Calculated properties

compound & space group & case & method & result & experimental value \\
\hline
Ba$_2$IrBiN & P4/mmm, tetragonal & Sb replacing Ir ($\mathrm{Sb_{Ir}}$), 1 in 6 & r2SCAN & a-axis length 6.150 Å; c-axis lattice parameter 3.850 Å; mean distance between the dopant and its 2 nearest neighbours 2.291 Å; atomic volume change ΔΩ/Ω$_0$ 2.763 % & - \\
Cd$_4$HgSe$_2$Te$_3$ & Cm, monoclinic & As replacing Te ($\mathrm{As_{Te}}$) (site 2 of 3), 1 in 9 & r2SCAN & a-axis length 7.772 Å; lattice parameter b 4.491 Å; c-axis lattice parameter 18.59 Å; mean distance between the dopant and its 4 nearest neighbours 2.576 Å; atomic volume change ΔΩ/Ω$_0$ -1.733 % & - \\
Sc2Si3 & Fdd2 & - & r2SCAN & a-axis length 9.017 Å; lattice parameter b 13.71 Å; c-axis lattice parameter 5.339 Å; crystal density 3.504 g cm⁻³; average nearest-neighbor distance 2.580 Å; minimum distance between any two atoms 2.453 Å & - \\
Y$_3$ZrO & Pm$\bar{3}$m, cubic & - & r2SCAN & a-axis length 4.845 Å & - \\
YMn2GeSi & - & (100) film, about 8 Å thick & PBEsol & a-axis length 3.864 Å; lattice parameter b 10.44 Å; average nearest-neighbor distance 2.454 Å; thickness between the outermost atoms 6.062 Å & - \\
Al$_2$Ti$_2$GeO$_9$ & C2/m, monoclinic & - & HSE06 & a-axis length 14.90 Å; lattice parameter b 5.649 Å; c-axis lattice parameter 7.267 Å & - \\
Bi$_2$Sn$_3$As$_6$ & Cm, monoclinic & - & PBEsol & a-axis length 7.121 Å; lattice parameter b 4.108 Å; c-axis lattice parameter 18.61 Å & - \\
zirconium(IV) molybdate & C2/c, monoclinic & - & r2SCAN & a-axis length 11.53 Å; lattice parameter b 7.890 Å; c-axis lattice parameter 7.483 Å; crystal density 4.748 g cm⁻³; average nearest-neighbor distance 1.831 Å; β (conventional cell) 122.3 deg & a = 11.433, b = 7.935, c = 7.46 Å (single crystal, single-crystal diffraction, on the paper's own axes), density = 4.771 g/cm³ (monoclinic, powder, X-ray density, X-ray diffraction) \\
Hf$_3$SnN$_2$ & P6$_3$/mmc, hexagonal & - & r2SCAN & a-axis length 3.197 Å; c-axis lattice parameter 20.14 Å & - \\
Ni$_4$Al & Imma, orthorhombic & - & r2SCAN & a-axis length 3.787 Å; lattice parameter b 4.885 Å; c-axis lattice parameter 11.90 Å; crystal density 7.895 g cm⁻³; average nearest-neighbor distance 2.356 Å; minimum distance between any two atoms 2.273 Å & - \\
Ta$_3$Ru & Fm$\bar{3}$m, cubic & Fe replacing Ru ($\mathrm{Fe_{Ru}}$), 1 in 8 & r2SCAN & a-axis length 6.417 Å; mean distance between the dopant and its 8 nearest neighbours 2.759 Å; atomic volume change ΔΩ/Ω$_0$ -0.526 % & - \\
HfIrRh$_2$ & P4/mmm, tetragonal & Co replacing Rh ($\mathrm{Co_{Rh}}$), 1 in 16 & r2SCAN & a-axis length 3.920 Å; c-axis lattice parameter 3.921 Å; mean distance between the dopant and its 12 nearest neighbours 2.759 Å; atomic volume change ΔΩ/Ω$_0$ -0.336 % & - \\
WMoSTe$_3$ & Pm, monoclinic & - & HSE06+D3 & a-axis length 5.877 Å; lattice parameter b 3.398 Å; c-axis lattice parameter 7.306 Å; crystal density 8.184 g cm⁻³; average nearest-neighbor distance 2.546 Å; avg. distance from Te to its 3 NNs 2.696 Å & - \\
SrZrTeO6 & P312 & Ta substituting for Zr, 1 in 6 & r2SCAN & a-axis length 5.411 Å; c-axis lattice parameter 5.276 Å; mean distance between the dopant and its 6 nearest neighbours 2.004 Å; atomic volume change ΔΩ/Ω$_0$ -0.031 % & - \\
palmierite-type strontium orthovanadate & - & Mg replacing vanadium ($\mathrm{Mg_{V}}$), 1 in 4 & r2SCAN & a-axis length 5.552 Å; c-axis lattice parameter 20.67 Å; atomic volume change ΔΩ/Ω$_0$ 0.677 % & - \\
WMo3Se6Te2 & Cm & - & r²SCAN+D3(BJ) & a-axis length 27.39 Å; lattice parameter b 3.359 Å; c-axis lattice parameter 5.808 Å & - \\